DFT results

Formula	Symmetry	System	Functional	Remark	Theoretical direct band gap [eV]	experiment
Pb₄GeSe₃Te₂	Cm, no. 8	on the lattice of Pb4SnSe3Te2	DFT (r2SCAN)	-	0.662	-
GaIn₂P₃	P3m1, no. 156	-	HSE06@PBE	-	1.323	-
Ba2HfZrO6	Fm-3m	at 3 GPa	HSE06@PBE	-	5.215	-
α-quartz SiO₂	-	at 6 GPa	PBE0+D4	-	9.025	SiO2 (P42/mnm) at ambient pressure: optical gap 8.75 eV (single crystal, 290 K, optical absorption threshold)
In4As3P	P-43m	-	HSEsol	-	0.786	-
In₂Na₂S₃	C2/m, no. 12	+1.6% biaxial strain in the (010) plane	PBE0@PBE	-	2.760	-
Al₄SbAs₃	P4̄3m, no. 215	-	DFT (r2SCAN)	-	1.115	-
ZrSiO₄	I4₁/amd, no. 141	-0.75% uniaxial strain along [001]	WC	-	4.776	-
AlScN₂	P4/mmm, no. 123	-	GW (G0W0 from PBEsol)	-	1.771	-
Mo₄S₃Se₅	Pm, no. 6	-	GFN1-xTB (tight binding)	doubtful: it relaxed to a cell whose proportions differ from the given one's by over 8%	1.162	-
kesterite-type ZnCu₂GeSe₄	-	-	DFT-PBE	doubtful: the gap is so narrow that the bands may be crossed or inverted	0.072	band gap 1.38 eV (powder, diffuse reflectance)
K2NaCl3	P-3m1	+1.5% biaxial strain in the (0001) plane	HSE06@PBE	-	6.345	-
AlInN₂	P3m1, no. 156	-	PBE+D3(BJ)	-	0.905	Al0.5In0.5N (alloy, wurtzite, P63mc): optical gap 2.56 eV (film, sputtered on sapphire, degenerate n-type 10^20-10^21 cm-3, Burstein-Moss shifted)
BPO₄	P1, no. 1	-3% biaxial strain in the (001) plane, other dimensions held	HSE06@PBE	-	7.891	-
Cr₂MgO₄	Cmc2₁, no. 36	+1% uniaxial strain along [001]	DFT-PBE	-	1.549	Cr2MgO4 (Fd-3m): band gap 3.47 eV (nanostructure, UV-vis absorbance)
Mg₈S₇Se	P3m1, no. 156	-1% uniaxial strain along [1-100]	HSE06@PBE	-	3.482	-